Simulation summary

orthorhombic Ba₂CaAu in Pmmn, No. 59 by SG4 => average DOS within approximately ±0.2 eV of the Fermi level 1.176 states/eV per atom
rhombohedral Ag₃AuSe₂ in R32, No. 155 by HSE06 hybrid DFT => theoretical minimum direct energy gap 1.220 eV [measured: Ag3AuSe2 (I4132): band gap = 0.9 eV (powder, diffuse reflectance)]
ReF6 in R-3, at 4 GPa by r²SCAN+D3(BJ) => total magnetic moment per atom 0.1 μB per atom
rhombohedral Mg₂YSbO₆ in R3, No. 146 by DFT (PBEsol) => wavenumber of the lowest-lying optical phonon at the Brillouin zone centre (negative if imaginary) 172.3 cm-1, ⟨ε∞⟩ 3.819, zero-frequency electronic refractive index (directional average) 1.954, birefringence (ne − no) -0.028
HfTaS2Te2 in P3m1 by HSE03 => theoretical E_gap 0.0 eV
monoclinic Bi₂InS₄I in C2/m, No. 12 by HSE06 hybrid DFT => theoretical minimum direct energy gap 2.349 eV
AgZnNbO4 in I-4, +1.5% biaxial strain in the (001) plane, other dimensions held by r2SCAN meta-GGA => electron effective mass m* 0.63 mₑ
tetragonal Cs₂NbO₃F in I4mm, No. 107 by vdW-DF2 (remark: doubtful) => electron effective mass m* 0.48 mₑ
Al3Ga3Sb4As2 in P3m1 by PET-OMat-S (machine-learned potential) => cell volume per atom 28 A^3/atom
monoclinic Ag₂CdGeSe₃Te in Cm, No. 8, +1% uniaxial strain parallel to [100] by rSCAN (remark: doubtful: the gap is so narrow that the bands may be crossed or inverted) => theoretical minimum direct energy gap 0.123 eV
C8H8N2O2 in C2/c, at 4.5 GPa by PBEsol+D3(BJ) => electron effective mass m* 1.47 mₑ
tetragonal Lu₄CGa₂ in I4/mmm, No. 139 by vdW-DF-cx => average DOS within approximately ±0.2 eV of the Fermi level 0.285 states/eV per atom
CsKPdSi2 in P-6m2 by DFT (PBEsol) => cell volume per atom 40 A^3/atom
rutile VO₂, parallel magnetic moments by WC => total magnetic moment per atom 0.3 μB per atom
SmFe2C2 in I4/mmm, +3% biaxial strain in the (100) plane by MACE-MPA-0 (machine-learned potential) => energy relative to the unstrained structure 20.71 meV atom⁻¹, half-trace of the in-plane stress tensor (compression negative) 8.943 GPa
monoclinic LuAu₃As₂ in C2/m, No. 12 by DFT (PBEsol) => cell volume per atom 20 A^3/atom
CrGeF4 in C2/c by DFT (PBEsol) (remark: not the ground state) => mean Cr-site bond distance (CN = 6) 2.115 Å
hexagonal Nb₆FeSn₂ in P6̄2m, No. 189 by DFT (PBEsol) => cell volume per atom 18 A^3/atom
tetragonal Sn₃SeTe₂ in I4/mmm, No. 139, under 1 GPa pressure by r2SCAN meta-GGA => volumetric strain -2.037 %
tetragonal MgY₂Ni₄Si₃ in P4̄m2, No. 115, +1.5% biaxial strain parallel to (110) by SevenNet-l3i5 (machine-learned potential) => cell volume per atom 16 A^3/atom
MnCoB2 in Pmc21, at 6 GPa by DFT-LDA (remark: doubtful) => cell volume per atom 7 A^3/atom
orthorhombic perovskite SrMoO₃ in Imma, No. 74 by EV93 => average DOS within approximately ±0.4 eV of the Fermi level 0.391 states/eV per atom
cubic Y₂Zr₂S₇ in Fd3̄m, No. 227 by r2SCAN meta-GGA => enthalpy of formation -1.9 eV atom⁻¹
tetragonal Au₂Ag₂Ga in P4/mbm, No. 127 by SevenNet-l3i5 (machine-learned potential) => cell volume per atom 19 A^3/atom